According to r2SCAN+rVV10, NaCs2As (P63/mmc) has a bulk elastic modulus of 14 GPa. At the r2SCAN meta-GGA level, Ca3Ga3Al2 (Cmcm) shows a bulk elastic modulus of 52 GPa. At the r2SCAN meta-GGA level, Ni4Nb5P4 (I4/m) shows a bulk elastic modulus of 228 GPa. At the r2SCAN meta-GGA level, cubic GaLaO3 shows a bulk elastic modulus of 200 GPa. In experiments on GaLaO3 (Pnma), the bulk modulus is 172 GPa (isothermal equation of state from diffraction to 2.2 GPa). At the r2SCAN meta-GGA level, Cs2SiF6 (Fm-3m) shows a bulk elastic modulus of 20 GPa. According to r2SCAN meta-GGA, LaPd (Pnma) has a bulk elastic modulus of 72 GPa. According to r2SCAN+U, Ba(VO)2(PO4)2 (P21/c) has a bulk elastic modulus of 79 GPa. According to r2SCAN meta-GGA, ordered CuTe0.5Se1.5 (Cc) has a bulk elastic modulus of 44 GPa. According to r2SCAN meta-GGA, Zn2Pt2ScLa (P-3m1) has a bulk elastic modulus of 103 GPa. According to r2SCAN meta-GGA, Ag2(NH3)(N5)2 (P21/c) has a bulk elastic modulus of 23 GPa. According to r2SCAN meta-GGA, BiAgLi2 (F-43m) has a bulk elastic modulus of 44 GPa. According to r2SCAN meta-GGA, Li3VO4 (Pnma) has a bulk elastic modulus of 67 GPa. According to r2SCAN meta-GGA, PdSmSb (P63/mmc) has a bulk elastic modulus of 93 GPa. At the r2SCAN meta-GGA level, TiCrB4 (Immm) shows a bulk elastic modulus of 243 GPa. At the r2SCAN meta-GGA level, Ru7Sc4Ge6 (Im-3m) shows a bulk elastic modulus of 175 GPa. According to r2SCAN meta-GGA, Fe4YB (P6/mmm) has a bulk elastic modulus of 150 GPa. At the r2SCAN+U level, V2O2F3 (P-1) shows a bulk elastic modulus of 115 GPa. At the r2SCAN meta-GGA level, ZrTiIr2Sb2 (Pm) shows a bulk elastic modulus of 166 GPa. According to r2SCAN meta-GGA, Zn2CoSc (Cmcm) has a bulk elastic modulus of 94 GPa. According to r2SCAN+U, layered perovskite NiK2F4 has a bulk elastic modulus of 55 GPa. Experimentally, NiK2F4 (I4/mmm) has a bulk modulus of 56.3 GPa (powder, 298 K, high-pressure XRD). At the r2SCAN meta-GGA level, Sc2Y2Si2N (I4/mmm) shows a bulk elastic modulus of 101 GPa. According to r2SCAN meta-GGA, Ni2ScY (P4/mmm) has a bulk elastic modulus of 101 GPa. At the r2SCAN meta-GGA level, Ni8Pt (I4/mmm) shows a bulk elastic modulus of 224 GPa. According to r2SCAN meta-GGA, sulvanite Cu3NbS4 (P-43m) has a bulk elastic modulus of 43 GPa.